Calculated properties

Crystal & Symmetry & System & Functional & Remark & Result & experimental value \\
\hline
tetragonal Ca2IrH5 & I4mm & - & HSE12s & - & cell volume per atom 11.8 A^3/atom & - \\
rhombohedral HfNb2MoO6 & R3 & in the unit cell of HfV2MoO6 & PBEsol+DMFT & - & calculated energy gap 0.00 eV & - \\
trigonal Na2Mg2Si2O7 & P-31m & - & G0W0+BSE & - & refractive index at 589 nm including excitonic effects 1.671 & Na2Mg2Si2O7 (phase not stated): refractive index 1.646 (at 589 nm, middle principal value) \\
orthorhombic GeSi2 & Imma & - & N12-SX & - & calculated energy gap 1.13 eV & - \\
ottemannite (ditin trisulfide) & - & uniaxial strain ε = +1.5% along [010] & PBEsol0 & - & calculated energy gap 1.89 eV & unstrained Sn2S3 (Pnma): band gap 1.15 eV (powder, optical measurement) \\
tetragonal SrZrCu2 & P4/mmm & - & r2SCAN & - & enthalpy of formation 0.01 eV per atom & - \\
monoclinic Y6Al2CrN3 & C2/m & - & HSE06 & not the ground state & cell volume per atom 20.2 A^3/atom & - \\
tetragonal GeNi3Si2 & P4mm & - & PBEsol+DMFT & - & highest long-lived on-site d-electron moment in the paramagnetic (PM) phase 0.094 μ_B; largest instantaneous d-shell moment m_inst 1.007 μ_B; ratio of the quasiparticle effective mass to the band mass 1.265 & - \\
trigonal Ru3AlNi2 & P3m1 & - & PBEsol & - & mass density 9.874 g cm⁻³; mean nearest-neighbour distance 2.506 angstrom; lattice parameter a 2.683 angstrom; cell parameter along the c axis 12.07 angstrom; ⟨dNN⟩ (Al site, 12-fold coordination) 2.599 angstrom & - \\
In2GaPAs2 & I-4m2 & - & PET-MAD-S 1.6 (machine-learned potential) & - & Hill shear modulus 31.11 GPa; E_Hill 79.63 GPa; c11 107.3 GPa; c12 25.21 GPa; c13 47.31 GPa; c33 88.79 GPa & - \\
SO3 & Pnna & - & r2SCAN & - & cell volume per atom 8.4 A^3/atom & SO3 (Pna21): volume 14.49 Å³/atom (diffraction) \\
monoclinic Ga2PSb & C2/m & - & r2SCAN & - & lowest Γ-point phonon frequency excluding acoustic modes (imaginary reported as negative) 66.81 cm⁻¹ & - \\
cubic Ca2Ru & Fm-3m & - & WC & - & density of states within about 0.2 eV of the Fermi energy 1.005 states/eV per atom; Fermi velocity averaged over the Fermi surface 1.539 10⁵ m/s & - \\
orthorhombic HfTiMoCu & Imm2 & - & r2SCAN & - & density of states within about 0.4 eV of the Fermi energy 0.713 states/eV per atom & - \\
monoclinic Hg2ZnSTe2 & Cm & - & PBEsol & - & bulk modulus K 50 GPa & - \\
orthorhombic Ga3InNAs3 & Pmm2 & - & PET-OMat-S (machine-learned potential) & - & bulk modulus K 69 GPa & - \\
cubic Ta3Sb & Pm-3n & - & PET-MAD-S 1.6 (machine-learned potential) & - & lowest Γ-point phonon frequency excluding acoustic modes (imaginary reported as negative) 75.08 cm⁻¹ & - \\
tetragonal Ga2Al & P4/mmm & - & SOGGA & - & ρλ along the c-axis 5.830 10⁻¹⁶ Ω m² & - \\
trigonal Hf3NbGa2N2 & P3m1 & - & r2SCAN & - & lowest Γ-point phonon frequency excluding acoustic modes (imaginary reported as negative) 61.87 cm⁻¹ & - \\
rhombohedral Ag5Sn & R32 & +3.6% (10-10) biaxial strain, out-of-plane dimension fixed & HSE12s & doubtful: the k-mesh, or the interpolation on it, may be too coarse & density of states within about 0.2 eV of the Fermi energy 0.250 states/eV per atom & - \\
monoclinic Sr2LaNbO6 & C2/m & - & AM05 & - & enthalpy of formation -3.18 eV per atom & - \\
tetragonal Nb5Ru & P4/mmm & - & r2SCAN & - & phonon-limited basal-plane resistivity at 300 K 11.07 μΩ-cm; phonon resistivity ρph parallel to c at T = 300 K 21.99 μΩ-cm; λep 0.506; electron mean free path at 300 K 6.795 nm & - \\
tetragonal Pd5Cu & P4/mmm & - & HSE06 & - & calculated energy gap 0.00 eV & - \\
Zr2As2O & C2/m & - & PBEsol & - & density of states within about 0.2 eV of the Fermi energy 0.196 states/eV per atom; Hill shear modulus 51.12 GPa; E_Hill 127.3 GPa; Poisson's ratio νH in the Hill approximation 0.245; polycrystalline P-wave velocity 4.998 km/s; polycrystalline shear wave velocity 2.904 km/s & - \\